Calculated properties

We ran r²SCAN+D3(BJ) on PbBiTe3 [P-31m] and found that its calculated band gap is 0.00 eV. When rocksalt yttrium mononitride [Fm-3m] is calculated with MS2, the calculated band gap is 0.39 eV. Experimentally, it has a band gap of 1.5 eV. We ran TM on Cu<sub>4</sub>PdSn [C2] and found that its calculated band gap is 0.00 eV. We ran HSE06 on K2SSeTeZn2 [Cm, #8] and found that its calculated band gap is 2.67 eV. When BaVMnP<sub>2</sub> [I-4m2] (-2.25% biaxial strain in the (001) plane) is calculated with LDA, the calculated band gap is 0.00 eV. We ran LDA on molybdenum(IV) bromide [C2/m] (-0.8% uniaxial strain along [001]) and found that its calculated band gap is 0.00 eV. When zinc orthosilicate [I-42d] is calculated with r²SCANh, the calculated band gap is 4.29 eV. In experiments on Zn2SiO4 (willemite, R-3), the band gap is 5.4 eV. When TiSnO<sub>4</sub> [I-4m2] is calculated with evGW@r²SCAN, the calculated band gap is 5.25 eV. We ran LDA on HfTiS2Se2 [P-3m1] (+0.5% biaxial strain in the (0001) plane) and found that its calculated band gap is 0.00 eV. We ran r²SCAN on Y<sub>3</sub>InAlN<sub>5</sub> [R3m] (on the lattice of Sc3InAlN5) and found that its calculated band gap is 1.10 eV. When CuPS<sub>3</sub> [P4<sub>2</sub>/mnm] (at 2 GPa) is calculated with N12-SX, the calculated band gap is 2.33 eV. In the lab, CuPS3 (P42/mnm) at ambient pressure shows a band gap of 2.2 eV (298 K, UV-vis diffuse reflectance). We ran HSE06 on Sr<sub>4</sub>CaCu [P4/mmm] and found that its calculated band gap is 0.00 eV. We ran HSE06 on Nb2MnCu9 [P4/mmm] (remark: not the ground state) and found that its calculated band gap is 0.00 eV. When Ge<sub>4</sub>S<sub>3</sub>Te [C2/m] is calculated with HSE06, the calculated band gap is 0.48 eV. When P<sub>8</sub>TeSe<sub>11</sub> [P1] is calculated with LDA, the calculated band gap is 1.48 eV. When C<sub>6</sub>H<sub>8</sub>B<sub>2</sub>O<sub>4</sub> [P-1] is calculated with DD-PBE0, the calculated band gap is 5.83 eV.